MN15 predicts that α-PbO (P4/nmm) has a computed bandgap energy of 3.40 eV. In experiments on PbO (P4/nmm), the band gap is 1.9 eV (litharge (α, tetragonal)).
HSE06 predicts that orthorhombic iridium tetrafluoride (IrF4) (Fdd2) (under 7.5 GPa) has a magnetic moment per atom of 0.20 μB/atom.
r2SCAN predicts that cubic Ca2C (Fm-3m) has a mass per unit volume of 2.482 g/cm3, an average distance from each atom to its closest neighbor of 2.716 Å, an a of 6.272 Å and a mean distance d_avg of the 4 nearest atoms from the Ca site of 2.716 Å.
HSE12s predicts that orthorhombic Cd3BeSeTe3 (Amm2) has a computed bandgap energy of 1.92 eV.
PBEsol+DMFT gives tetragonal Ga2Cu4NbSc (P4/mmm) a largest long-lived d-shell local moment in the paramagnetic state of 0.634 μB, a maximum short-time (τ = 0) d-shell moment of 1.857 μB and a quasiparticle mass enhancement factor m*/mb of 1.391.
PBEsol gives rhombohedral Y2C3N6 (R-3c) ((0001) biaxial strain, ε = +3.6%) a volume of 16.9 A^3/atom.
PBEsol gives hexagonal mercury telluride (HgTe) (P63/mmc) a volume of 33.8 A^3/atom. Experimentally, HgTe (F-43m) has a volume of 33.70 Å³/atom (diffraction).
r2SCAN predicts that OsF2I2 (Cmmm) (remark: doubtful: the result may have an error that comes from the set-up or the analysis) has a max. atomic spin moment ms of 1.074 μB.
LDA gives Hf2CN (P4/mmm) a volume of 11.5 A^3/atom.
rSCAN predicts that Ga5N3As2 (I4/mmm) (remark: doubtful: it includes the strain energy of another functional's geometry) has an E_form of 0.27 eV/atom.
r2SCAN gives Mg6SnSSe6 (R3m) an electron band mass of 0.31 m_0.
LDA gives rhombohedral TaLi7O6 (R3) (ε_biax = +1% in the (10-10) plane, all other strains zero) a computed minimum direct band gap of 4.588 eV.
mBEEF gives tetragonal Al4Cu5 (I4/mmm) (remark: doubtful: it includes the strain energy of another functional's geometry) an E_form of -0.22 eV/atom.
MACE-MPA-0 (machine-learned potential) predicts that tetragonal ZrHf5Sc2N8 (I4/mmm) ((110) biaxial strain, ε = -3%) has a strain energy Es of 41.94 meV per atom and a mean in-plane stress σ∥ (positive = tensile) of -20.98 GPa.
PBEsol predicts that trigonal Ni2Mo3Nb4 (P-3m1) (-1.5% [1-100] uniaxial strain) has an electronic density of states near the Fermi level (within about 0.2 eV) of 1.082 states/eV per atom, a strain energy Es of 1.793 meV per atom and a uniaxial stress σ (positive in tension) of -2.620 GPa.
PBEsol gives tetragonal CuCo4Sr2Sb3 (P-4m2) (in the Sr2Rh4CuSb3 lattice) a magnetic moment per atom of 0.26 μB/atom.
r2SCAN predicts that MgMoN2 (P63/mmc) (-0.5% uniaxial strain along [11-20]) has an orientationally averaged effective hole mass (harmonic average) of 0.421 m_0, a strain energy Es of 0.432 meV per atom and a uniaxial stress σ (positive in tension) of -2.611 GPa.
PBEsol predicts that tetragonal Mo3W4 (I4/mmm) (+1% [110] uniaxial strain) has a strain energy Es of 1.795 meV per atom and a uniaxial stress σ (positive in tension) of 3.811 GPa.
r2SCAN predicts that Mo3Sb7 (Im-3m) (-2% uniaxial strain along [001]) has a volume of 22.1 A^3/atom.
r²SCAN+D3(BJ)-ATM gives trigonal HfCdN2 (P3m1) an orientationally averaged effective hole mass (harmonic average) of 0.393 m_0.
r2SCAN predicts that monoclinic GaInZn2MgO6 (Pm) (ε_biax = +1.5% in the (001) plane, all other strains zero) has an average distance from each atom to its closest neighbor of 1.984 Å, a shortest In–neighbor distance in the first coordination shell of 2.021 Å and a maximum first-shell In–neighbour separation r_max of 2.261 Å.
v2-sregTM predicts that tetragonal AgTiHf (P4/mmm) has an electronic density of states near the Fermi level (within about 0.2 eV) of 0.475 states/eV per atom.
r2SCAN predicts that trigonal CsGeO6Cl (P312) has a volume of 14.8 A^3/atom.
r²SCAN+D3(BJ) predicts that V2Se5 (Pmmn) has a mass per unit volume of 4.166 g/cm3, an average distance from each atom to its closest neighbor of 2.256 Å, an a of 4.446 Å, a cell length b of 14.59 Å, a length of lattice vector c of 6.106 Å and a mean first-shell distance at the Se site of 2.390 Å.